crystal; symmetry; system; method; remark; result; experimental value
trigonal MgPbSrH6; P3m1; -; TM; -; median optical transition energy E_med 4.480 eV; -
hexagonal CdV3N2; P63/mmc; -; SevenNet-0 (machine-learned potential); without LO-TO splitting; top zone-centre optical mode 498 cm-1; -
Cu2ZnGeSe4; Pmn21; -; HSE06 hybrid DFT; -; cell volume per atom 22.1 Å³/atom; Cu2ZnGeSe4 (I-42m): volume = 21.73 Å³/atom (diffraction)
tetragonal ordered Hf0.25Zr0.25Ti0.5PdCuIn; I-42m; -; DFT (PBEsol); -; density of states within about 0.4 eV of the Fermi energy 0.460 states/eV per atom; -
tetragonal Al5NbW2; I4/mmm; -; RPA@r2SCAN; -; formation energy from the elements -0.14 eV atom⁻¹; -
monoclinic TaAl2C2; C2/m; Immm order; vdW-DF-cx; doubtful: it includes the strain energy of another functional's geometry; total energy with respect to the C2/c-ordered phase 54.98 meV atom⁻¹; -
trigonal GaBN2; P3m1; +1% biaxial strain in the (0001) plane; SCAN; -; cell volume per atom 9.0 Å³/atom; -
AgAlP2SeS5; P1; -; PET-MAD-S 1.6+D3(BJ) (machine-learned potential); without LO-TO splitting; top zone-centre optical mode 530 cm-1; -
trigonal Eu2H3Cl; P-3m1; -; LDA+U; -; largest local spin magnetic moment μ_spin 6.737 μB; -
monoclinic URbO3Cl; P21/m; +3% uniaxial strain along [100]; r2SCAN meta-GGA; -; theoretical E_gap 2.11 eV; -
PbCd5Se4Te2; P3m1; -; LDA+U; -; theoretical smallest valence-to-conduction band gap at the same k-point 0.145 eV; -
trigonal TaZrScO6; P-31c; -; SevenNet-0 (machine-learned potential); without LO-TO splitting; top zone-centre optical mode 684 cm-1; -
hexagonal Al3Pd2Hf3; P-62m; on the lattice of Hf3Pd2In3; HSE06 hybrid DFT; -; theoretical E_gap 0.00 eV; -
Pt5CuP; P4/mmm; -; r2SCAN meta-GGA; -; cell volume per atom 14.9 Å³/atom; -
SiGeC2; P3m1; at 8 GPa; GFN1-xTB (tight binding); -; conduction-band effective mass 0.78 m_0; -
orthorhombic silver aluminum selenide; Ama2; -; MACE-MPA-0 (machine-learned potential); -; cell volume per atom 25.7 Å³/atom; AgAlSe2 (I-42d): volume = 23.83 Å³/atom (diffraction)
tetragonal ordered Hf0.5Zr0.5SiO4; P422; -; DFT (PBEsol); -; formation energy from the elements -3.10 eV atom⁻¹; -
monoclinic strontium aluminate; -; -1% biaxial strain in the (010) plane; TM; -; "absorption edge at α = 10 μm⁻¹ 5.671 eV; reflectivity at 589 nm 7.424 %; n at 589 nm 1.749; optical constant k at λ = 589 nm 0.000; n at 193 nm 2.150; optical constant k at λ = 193 nm 0.274"; unstrained SrAl2O4 (P21): refractive index = 1.649 (at 589 nm, least principal value)
alpha-N; Pa-3; +1.5% shear strain between [001] and [110]; HSE06+D3(BJ); -; theoretical E_gap 9.41 eV; N2 (Pa-3): optical gap = 8.5 eV (film, 6 K, VUV absorption)
hexagonal Al2ZnB6; P6/mmm; P6/mmm order with 50% unlike pairs; r2SCAN meta-GGA; -; theoretical E_gap 0.00 eV; -
CaGe4O9; C2; +1% biaxial strain in the (010) plane, other dimensions held; evGW0@r2SCAN; -; theoretical smallest valence-to-conduction band gap at the same k-point 5.888 eV; -
orthorhombic MoSnTi2S8; Pmm2; on the lattice of Ti2VMoS8; r2SCAN+rVV10; -; density of states within about 0.4 eV of the Fermi energy 0.426 states/eV per atom; -
Ir3CuAl6; P3m1; -; MACE-MPA-0 (machine-learned potential); -; compression modulus 156 GPa; -
LaEu2Al6Ge6; P-31m; -; PET-OMat-S (machine-learned potential); -; formation energy from the elements -0.46 eV atom⁻¹; -